| crystal | symmetry | system | theory | remark | result | experiment |
|---|---|---|---|---|---|---|
| ThOS | P4/nmm | - | DFT (r2SCAN) | - | computed least direct gap 1.53 eV | band gap = 2.22 eV (single crystal, single-crystal optical absorption) |
| ScBeCuS3 | R3m | temperature: 300 | Boltzmann equation in PET-MAD (on a structure that the potential relaxed and DFT didn't) | - | mean lattice thermal conductivity at 300 K by the Boltzmann equation in a learned potential 6.90 W/(m K); lattice thermal conductivity in its best direction at 300 K by the Boltzmann equation in a learned potential 7.80 W/(m K); lattice thermal conductivity in its worst direction at 300 K by the Boltzmann equation in a learned potential 5.00 W/(m K); ratio of the best direction's lattice thermal conductivity to the worst's at 300 K by the Boltzmann equation in a learned potential 1.57; mean lattice thermal conductivity with one isotope of each element at 300 K by the Boltzmann equation in a learned potential 6.90 W/(m K); mean width of the phonons, as a share of their frequency, at 300 K by the Boltzmann equation in a learned potential 1.7 % | - |
| SbTeI | C2/m | - | r2SCAN+rVV10 with independent particles and r2SCAN+rVV10's gap, where absorption reaches 1 per μm | by direct transitions alone, 0.46 eV above the indirect gap | photon energy at which absorption reaches 1 per μm 1.38 eV | - |
| TiNd2N2S2 | I4/mmm | - | DFT (r2SCAN) | - | volume 16.9 Å³/atom | - |
| Ga2RuLi | Fm-3m | - | DFT (r2SCAN) | - | net moment 0.00 μB/atom | - |
| KRbCs2Br4 | R-3m | - | r2SCAN+rVV10 | - | net moment 0.00 μB/atom | - |
| PbNa5H | C2/m | - | DFT (r2SCAN) | - | density 2.99 g/cm³; states at Fermi level 0.10 per eV per atom | - |
| Rb2KTlCl4 | R-3m | - | r2SCAN+rVV10 | - | computed band gap 4.96 eV | - |
| OsSc4Cl4 | C2/c | - | hybrid DFT (HSE06) | - | computed least direct gap 1.44 eV; computed band gap with spin-orbit coupling 1.29 eV | - |
| CoAlO3 | R3c | - | hybrid DFT (HSE06) | - | computed band gap 3.89 eV | - |
| Mg2Li2Se3 | R-3m | temperature: 300, bands: hse06, carriers: holes, doping: 19 | strained cells' stresses (r2SCAN+rVV10) | - | longitudinal modulus, as AMSET was given it 102 GPa | - |
| AuPd | R-3m | - | DFT (r2SCAN) | - | density 15.56 g/cm³; energy above competing phases 37 meV/atom; cohesive energy 3.84 eV/atom; states at Fermi level 0.57 per eV per atom | - |
| MgYCI | P-3m1 | - | HSE06+D3 | - | energy of formation -0.73 eV/atom | - |
| wollastonite (CaSiO3) | P-1 | - | DFT (r2SCAN) | - | density 2.91 g/cm³; energy above competing phases -28 meV/atom; cohesive energy 6.33 eV/atom | density = 2.909 g/cm³ (wollastonite, 298 K, X-ray) |
| WMoO6 | P1 | - | r2SCAN+rVV10 | - | net moment 0.00 μB/atom | - |
| Ba3NaSiSb | P2_1/m | - | r2SCAN+rVV10 | - | net moment 0.00 μB/atom | - |
| Ir2Y6Br7 | C2/m | - | DFT (PBEsol) | - | energy of formation -1.46 eV/atom | - |
| La2SiBr2 | P2_1/m | - | r2SCAN+rVV10 | - | density 5.39 g/cm³; energy above competing phases 26 meV/atom; cohesive energy 4.87 eV/atom; states at Fermi level 0.16 per eV per atom | - |
| Sc3ErO6 | Ia-3 | - | r2SCAN, of the electrons alone, at long wavelengths | - | refractive index 2.037; birefringence 0.000 | - |
| GaSeBr | Pnma | - | r2SCAN+rVV10 | - | energy of formation -0.83 eV/atom | - |
| Mo3Al2B10 | R-3m | - | r2SCAN+rVV10 | - | density 5.71 g/cm³; energy above competing phases 60 meV/atom; cohesive energy 6.14 eV/atom; states at Fermi level 0.34 per eV per atom | - |
| beta-HgCu2I4 | I-42m | - | r2SCAN+rVV10 | - | hole mass in the heaviest direction 1.27 mₑ; holes' distance to the next band at their edge 0.00 eV; electrons' least distance to the next band, among the states near their edge 2.06 eV; holes' least distance to the next band, among the states near their edge 0.00 eV | - |
| AlLiF4 | Imm2 | - | DFT (r2SCAN) | - | net moment 0.00 μB/atom | - |
| Sr2GeO4 | P2_1/c | - | DFT (r2SCAN) | - | density 4.96 g/cm³; energy above competing phases -51 meV/atom; cohesive energy 5.44 eV/atom | - |